Simulation summary

compound & space group & case & experimental value & method & remark & result \\
\hline
InGa₃TeS₃ & P3m1 & - & - & B3PW91 & - & calculated widest band gap in the vicinity of the Fermi level 1.515 eV; calculated gap between the highest occupied and lowest unoccupied levels 1.515 eV \\
cesium lithium bismuth chloride Cs₂LiBiCl₆ & Fm3̄m & substitutional La on the Bi site, 1 in every 4 substituted & - & vdW-DF2 & - & calculated widest band gap in the vicinity of the Fermi level 3.595 eV; calculated gap between the highest occupied and lowest unoccupied levels 3.595 eV \\
Ba₃As₂P & P6̄2m & neutral interstitial H, supercell of 36 atoms & - & mTASK & - & calculated widest band gap in the vicinity of the Fermi level 1.254 eV; calculated gap between the highest occupied and lowest unoccupied levels 0.000 eV \\
copper metasilicate & Pmma & substitutional vanadium on the Cu site, x_V = 12.5% & undoped CuSiO3 (dehydrated dioptase, R-3): band gap = 3.52 eV (powder, 300 K, UV-VIS reflectance) & r2SCAN+D3(BJ) & not the ground state & calculated widest band gap in the vicinity of the Fermi level 0.908 eV; calculated gap between the highest occupied and lowest unoccupied levels 0.000 eV \\
ordered SiS₀.₅Se₁.₅ & Cm & substitutional Sb on the Si site, x_Sb = 12.5% & - & B3PW91 & doubtful: the cells may be in different spin or electronic states, so their differences needn't come from the stated change & calculated widest band gap in the vicinity of the Fermi level 1.118 eV; calculated gap between the highest occupied and lowest unoccupied levels 0.000 eV \\
Ga₆Al₂P₃As₅ & Pm & - & - & HSE06 & - & calculated widest band gap in the vicinity of the Fermi level 1.923 eV; calculated gap between the highest occupied and lowest unoccupied levels 1.923 eV \\
trigonal Na₃InCl₆ & P3̄1c & substitutional S on the Cl site, 1 in every 24 substituted & - & HSE06 & - & calculated widest band gap in the vicinity of the Fermi level 2.146 eV; calculated gap between the highest occupied and lowest unoccupied levels 2.146 eV; net spin magnetisation per cell 1 Bohr magnetons; maximum spin magnetic moment on a single atom 0.704 Bohr magnetons \\
gallium aluminum phosphide GaAl₂P₃ & Pmm2 & - & - & HSE06 & - & calculated widest band gap in the vicinity of the Fermi level 2.279 eV; calculated gap between the highest occupied and lowest unoccupied levels 2.279 eV \\